Computed values

MACE-MPA-0 (machine-learned potential) predicts that Sr₂IrInO₆ [C2/m, no. 12] has a bulk modulus of 134 GPa.

DFT-HSE06 predicts that Cs2AgGeBr5Cl [I4mm] has a lowest optical phonon at the zone centre (negative if imaginary) of 31.47 cm⁻¹.

DFT-PBEsol gives Cs₂InBiBr₆ [Fm3̄m, no. 225] (-2% biaxial strain in the (001) plane) an energy relative to the unstrained cell of 5.254 meV/atom and a mean in-plane stress, positive in tension of -1.000 GPa.

DFT (LDA) predicts that rock-salt NaCl [Fm3̄m, no. 225] (+0.75% biaxial strain in the (110) plane) has a volume of 20.9 Å³ per atom. When unstrained NaCl (Fm-3m) is measured, the volume is 22.19 Å³/atom (diffraction).

DFT-PBEsol gives Si₇Ge₂Sn₅ [R3m, no. 160] (-0.8% biaxial strain in the (10-10) plane) a volume of 25.0 Å³ per atom.

HSE06+D3 gives HI3 [P21/m] (at 3 GPa) a longest distance from I to its first shell of neighbours of 2.884 Å and a change in volume of -27.68 %.

DFT-PBEsol gives CaSiBr6 [R-3] a hole mass (harmonic mean over directions) of 1.528 m_e.

SCAN+rVV10 gives HfCo₂Ga [P4/mmm, no. 123] (remark: doubtful: it includes the strain energy of another functional's geometry) an energy relative to the Fm-3m order of 167.8 meV/atom.